DFT results

CoNi₂Zn in I4/mmm by PBEsol => density of states within about 0.4 eV of the Fermi level 1.112 states/eV per atom, spin polarisation near the Fermi level -57.43 %, largest spin moment on one atom 1.525 μB
MnCoPd₆ in P4/mmm, neutral Pd-site vacancy (next to 4 Mn and 8 Pd), simulation box of 32 atoms by HSE12s => density of states within about 0.4 eV of the Fermi level 0.467 states/eV per atom, spin polarisation near the Fermi level -45.76 %, net spin moment of the cell 33.79 μB, largest spin moment on one atom 4.576 μB
HfGeO₄ in P2₁/c by PBEsol => volume 10.8 Å³/atom; vs experiment: HfGeO4 (I41/a): volume 10.34 Å³/atom (diffraction)
CsMg₂Cd₂As₃ in Pmmm, substitutional Ag impurity at the Cd site, substitution level 1/8 by HSE06 => computed widest gap near the Fermi level 1.312 eV, computed gap between filled and empty levels 0.000 eV
Mg₇In₂Ga₂ in C2/m, substitutional Pb impurity at the In site, substitution level 1/6 by MS0 => density of states within about 0.4 eV of the Fermi level 0.350 states/eV per atom
Ir₄Pt₅(100) slab in I4/mmm, slab thickness = 16.5 Å by PBEsol => surface energy 2.51 J/m2
SrPb₂O₂Cl₂ in C2/m, neutral Li interstitial, simulation box of 28 atoms by HSE06 => computed widest gap near the Fermi level 3.123 eV, computed gap between filled and empty levels 0.000 eV
Li₂O in Fm3̄m, substitutional Re impurity at the Li site, substitution level 1/32 by HSE06 (remark: doubtful) => computed widest gap near the Fermi level 1.991 eV; vs experiment: undoped Li2O (Fm-3m): optical gap 6.6 eV (optical absorption)
ordered Ta₀.₃₇₅Nb₀.₆₂₅N in P3m1 by PET-OMat-S (machine-learned potential) => shear modulus (Hill average) 215.3 GPa, Young's modulus (Hill average) 529.9 GPa, elastic constant C11 603.2 GPa, elastic constant C12 188.1 GPa, elastic constant C13 152.4 GPa, elastic constant C33 762.9 GPa
MgCu₂P₂O₈ in C2, neutral Cu-site vacancy (site 1 of 2), 52-atom cell, μ_i = μ_i(pure element) by MACE-MPA-0+D3(BJ) (machine-learned potential) => defect formation energy 1.40 eV
HfIrAl₅ in P4/mmm, neutral Hf-on-Ir antisite, 56-atom cell, μ_i = μ_i(pure element) by PBEsol => defect formation energy 4.71 eV
CrAsO4 in Pnma, Pb substituting for Cr, 1 in 8 by r2SCAN => net spin moment of the cell 20 μB, largest spin moment on one atom 2.575 μB
Ti₄CoAg₃ in P4/mmm by MACE-MPA-0 (machine-learned potential) => volume 16.2 Å³/atom
Li₂EuGeS₄ in I4̄2m, substitutional Pb impurity at the Li site, substitution level 1/8 by HSE12s => computed widest gap near the Fermi level 1.250 eV, computed gap between filled and empty levels 0.626 eV, net spin moment of the cell 27 μB, largest spin moment on one atom 6.746 μB; vs experiment: undoped Li2EuGeS4 (tetragonal, I-42m): band gap 2.54 eV
NaCuMnSe₂ in Cm by BEEF-vdW => largest spin moment on one atom 3.979 μB
Na₅NpO₆ in C2/m, neutral O-site vacancy (site 2 of 2), simulation box of 36 atoms by r2SCAN => computed gap between filled and empty levels 0.186 eV